Compound, Symmetry, Case, measured, Method, Remark, Phonon-limited basal-plane resistivity at 300 K [μΩ·cm], e-ph resistivity at 300 K (I ∥ c) [μΩ·cm], Electron-phonon coupling parameter, Electronic mean free path at T = 300 K [nm]
TaAlSi, "P3212, no. 153", -, -, r2SCAN, -, 27.61, 37.97, 0.455, 7.605
Ca2PtNi3, "R-3m, no. 166", -, -, r2SCAN, -, 24.54, 21.37, 0.284, 5.949
CaPtAl3, "I4mm, no. 107", -, -, r2SCAN, -, 12.45, 12.06, 0.381, 10.23
LaTi2Si4, I4/mmm, on the lattice of LaTi2Ga4, -, PBEsol, -, 73.03, 53.75, 0.772, 3.258
Ti3VC2, "R-3m, no. 166", on the lattice of Ti3TaC2, -, PBEsol, -, 48.43, 54.21, 0.441, 3.112
Zr6Si2P, "P-62m, no. 189", -, -, r2SCAN, -, 62.68, 14.39, 0.154, 12.41
LaNi2In, R-3m, -, -, r2SCAN, -, 21.80, 75.36, 0.537, 4.503
Ti4RuCu, "P4/mmm, no. 123", on the lattice of Ti4RuAg, -, r2SCAN, -, 17.81, 52.05, 0.246, 7.851
PtCuAl4, "R-3m, no. 166", -, -, r2SCAN, -, 6.550, 7.973, 0.365, 14.26
HfZrSiP, "R3m, no. 160", on the lattice of HfZrAsP, -, r2SCAN, doubtful, 118.3, 171.5, 1.090, 1.457
Mg2AuAg, "I-4m2, no. 119", -, -, r2SCAN, -, 4.795, 8.845, 0.203, 26.28
PdPtNi2Ge2, "P4mm, no. 99", -, -, r2SCAN, -, 12.93, 17.95, 0.142, 19.64
ScNi2Si, "P63/mmc, no. 194", -, -, r2SCAN, -, 10.44, 34.21, 0.285, 9.404
MgCdCu2, I4/mmm, on the lattice of MgAgCu2, -, PBEsol, -, 4.705, 4.868, 0.258, 18.72
VAgZn2, "P4/mmm, no. 123", on the lattice of VAgAl2, -, PBEsol, -, 22.68, 29.93, 0.454, 5.237
PdAg3, "P63/mmc, no. 194", -, -, r2SCAN, -, 2.119, 1.903, 0.098, 53.04
W5Mo, "P4/mmm, no. 123", -, -, PBEsol, -, 5.479, 5.553, 0.296, 15.79
MgTiCu2Ga2, P-3m1, -, -, r2SCAN, -, 13.80, 14.18, 0.248, 10.36
RuCu, "P4/nmm, no. 129", -, -, r2SCAN, -, 8.019, 15.37, 0.364, 7.469
Hf2Zr3Rh, "R-3m, no. 166", -, -, r2SCAN, -, 109.1, 60.50, 0.800, 1.750
Ti3Al, "I4/mmm, no. 139", on the lattice of Ti3In, "unstrained Ti3Al (P63/mmc): resistivity = 210 μΩ cm, resistivity = 118 μΩ cm (295 K)", PBEsol, -, 45.04, 132.8, 0.453, 2.595
SrMgCu2Zn2, "P-3m1, no. 164", -, -, r2SCAN, -, 6.336, 31.28, 0.300, 14.01
Y4Ga2N, "I4/mmm, no. 139", -, -, PBEsol, doubtful, 176.4, 73.08, 0.439, 3.271
Zr3IrRh2Zn3, "P-62m, no. 189", -, -, PBEsol, doubtful, 133.3, 128.8, 1.255, 1.280